Computed values

We ran HSE06 on K3GaS3 (No. 14) and found that its computed VBM–CBM gap is 3.73 eV. When rock-salt NbC (Fm-3m) (on the lattice of NbN) is calculated with PBE, the near-Fermi-level density of states (DOS, window half-width ≈ 0.2 eV) is 0.353 states/eV per atom and the average Fermi velocity is 8.318 10⁵ m/s. We ran rev-vdW-DF2 on Ge2Sb2Se5 (No. 164) and found that its ρ_calc is 5.750 g/cm^3, its ⟨dNN⟩ is 2.814 angstrom, its unit-cell edge length a is 4.027 angstrom, its unit-cell edge length c is 16.11 angstrom and its average distance from the Sb site to its 6 nearest neighbors is 2.912 angstrom. Experimentally, InAs0.50Sb0.50 (alloy, zinc blende, F-43m) has a band gap of 0.11 eV (film, 5 K, magneto-infrared transmission). We ran r²SCAN on In2AsSb (R-3m) (+2% biaxial strain in the (10-10) plane) and found that its computed VBM–CBM gap is 0.00 eV. As measured, unstrained SiC (3-layer polytype, F-43m) has a highest zone-centre phonon of 795 cm⁻¹ (Raman). When SiC (P63/mmc) (-2% uniaxial strain along [11-20]) is calculated with PBE (remark: without LO-TO splitting), the top zone-centre optical mode is 766 1/cm. When BST 50/50 (No. 38) is calculated with SevenNet-l3i5 (machine-learned potential), the ΔHf is -3.12 eV per atom. We ran LDA on Pb7Bi4Se13 (C2/m) (-1% uniaxial strain along [100]) and found that its hole eff. mass (directional harmonic avg.) is 0.788 m0, its strain energy is 0.396 meV/atom and its stress along the uniaxial loading direction (positive for tension) is -0.456 GPa. We ran r²SCAN on Rb2TlVF6 (P-1) and found that its magnetization M is 0.20 μB/atom. Measurements on SiO2 (P3121) find a formation enthalpy of -910.9 kJ/mol, or -3.147 eV/atom (low quartz (α-quartz), 298 K). We ran PBEsol on α-quartz silicon dioxide (No. 152) (remark: doubtful: it includes the strain energy of another functional's geometry) and found that its ΔHf is -2.86 eV per atom. We ran r²SCAN on SnGeSi (No. 156) and found that its unit-cell edge length a is 4.171 angstrom, its unit-cell edge length c is 10.25 angstrom, its ρ_calc is 4.719 g/cm^3, its ⟨dNN⟩ is 2.528 angstrom, its shortest Ge nearest-neighbour distance is 2.458 angstrom and its distance from germanium to the furthest atom in its first coordination sphere is 2.592 angstrom. We ran LDA (VWN) on FeNiB (No. 69) (+3% uniaxial deformation along [001], cell otherwise fixed) and found that its computed VBM–CBM gap is 0.00 eV. We ran PBEsol on Be2YN2Cl (No. 187) and found that its effective mass of electrons is 1.04 m0. We ran PBEsol on W2MoO9 (No. 164) (remark: doubtful: the gap is so narrow that the bands may be inverted) and found that its effective mass of electrons is 0.21 m0. When a 2D sheet of WSSe (both in-plane lattice constants changed by +0.8%) is calculated with PBE, the effective mass of electrons is 0.32 m0. When a 2D sheet of ordered In0.5Ga0.5S is calculated with PBEsol+D3, the computed VBM–CBM gap is 1.82 eV. When AgBiNb2O7 (No. 119) (at a pressure of 2.5 GPa) is calculated with LDA, the atomic volume is 13.6 Å³ per atom. When SbB7N8 (No. 38) is calculated with rev-vdW-DF2 (remark: doubtful), the near-Fermi-level density of states (DOS, window half-width ≈ 0.4 eV) is 0.186 states/eV per atom. We ran rev-vdW-DF2 on Ge4S2SeTe (No. 6) and found that its hole eff. mass (directional harmonic avg.) is 0.595 m0. When SnZnO2 (No. 99) is calculated with PBE+D3 (remark: doubtful: it includes the strain energy of another functional's geometry), the ΔHf is -1.14 eV per atom. Experimentally, MgTiO3 (R-3) has a band gap of 3.7 eV (geikielite). When geikielite (MgTiO3) (R-3) is calculated with PW91, the computed Eg^dir is 3.575 eV. We ran r²SCAN on ZrTiV2N4 (P2/m) (remark: doubtful) and found that its atomic volume is 9.7 Å³ per atom. When TiWO5 (No. 107) is calculated with r²SCAN (remark: doubtful: it includes the strain energy of another functional's geometry), the ΔHf is -2.55 eV per atom. When VMo3Te2S6 (No. 6) (ε_[100] = -0.8%, uniaxial) is calculated with rVV10, the near-Fermi-level density of states (DOS, window half-width ≈ 0.4 eV) is 0.423 states/eV per atom, the strain energy is 0.623 meV/atom and the stress along the uniaxial loading direction (positive for tension) is -1.200 GPa. We ran PBEsol on layered LiNiO2 (R-3m) (+2.4% biaxial strain in the (0001) plane) and found that its atomic volume is 8.5 Å³ per atom.